Computed values

| crystal | space group | system | functional | remark | result | experimental value |
|---|---|---|---|---|---|---|
| RhSc₅ | C2/m, No. 12 | - | DFT (PBEsol) | - | formation energy from the elements -0.3 eV/atom | - |
| InGaP2 | R3m | on the lattice of InGaAs2 | DFT (r2SCAN) | without LO-TO splitting | highest Γ-point phonon frequency 327 cm⁻¹ | unstrained InGaP2 (alloy, F-43m): highest zone-centre phonon = 372 cm⁻¹ (infrared transmission) |
| Mo₃TaTi₂ | Cmmm, No. 65 | +1% [100] uniaxial strain | hybrid DFT (HSE06) | - | calculated band-gap energy 0.0 eV | - |
| SrY2Te4 | P2/m | - | SevenNet-0 (machine-learned potential) | - | bulk modulus 28 GPa | - |
| NaLaAuAs | F-43m | - | hybrid DFT (HSE06) | - | calculated band-gap energy 0.5 eV | - |
| Li2GaAlO4 | I-4 | - | hybrid DFT (HSE06) | - | formation energy from the elements -2.5 eV/atom | - |
| NbW₂TaP₄ | P6̄m2, No. 187 | - | hybrid DFT (HSE06) | - | average DOS within approximately ±0.2 eV of the Fermi level 0.387 states/eV per atom | - |
| rhombohedral barium bismuth oxide | - | - | HISS | - | calculated band-gap energy 1.5 eV | - |
| Sn₂Nb₃Hf | Amm2, No. 38 | - | DFT (PBEsol) | doubtful: it relaxed to a cell whose proportions differ from the given one's by over 8% | longitudinal wave speed cL in a polycrystal 5.054 km s⁻¹; polycrystalline transverse sound velocity 2.767 km s⁻¹; Debye temperature from elastic constants 342.8 K | - |
| Al₄CdAs₄S | R3m, No. 160 | - | DFT (r2SCAN) | - | electron band mass 0.34 m0 | - |
| Nb₂LiNaO₆ | R3, No. 146 | - | r2SCAN+D3(BJ)-ATM | - | average high-frequency dielectric constant 3.964; n∞ (orientational average) 1.991; optical anisotropy Δn (ne − no) -0.388 | - |
| Ga2AlN3 | P3m1 | +1.5% uniaxial strain along [0001] | DFT (PBEsol) | without LO-TO splitting | highest Γ-point phonon frequency 728 cm⁻¹ | - |
| AlCoRuNi | Pmmm | - | DFT (PBEsol) | - | minimum optical phonon frequency ω_min at the Γ point (imaginary modes negative) 112.7 cm⁻¹ | - |
| zinc monoxide | P3m1, No. 156 | - | rigid-ion Morse (force field) | without LO-TO splitting | highest Γ-point phonon frequency 672 cm⁻¹ | ZnO (P63mc): highest zone-centre phonon = 552 cm⁻¹ (the silent B1 mode, at 10 K, by inelastic neutron scattering, on a single crystal) |
| caesium bismuth bromide | P3̄m1, No. 164 | (0001) in-plane biaxial strain of -1.5% | hybrid DFT (HSE06) | - | calculated band-gap energy 3.3 eV | unstrained Cs3Bi2Br9 (layered vacancy-ordered triple perovskite, P-3m1): optical gap = 2.58 eV (powder, 300 K, diffuse reflectance) |
| Y₄N₂O₃ | C2/m, No. 12 | - | DFT (PBEsol) | - | Debye temperature from elastic constants 457.9 K | - |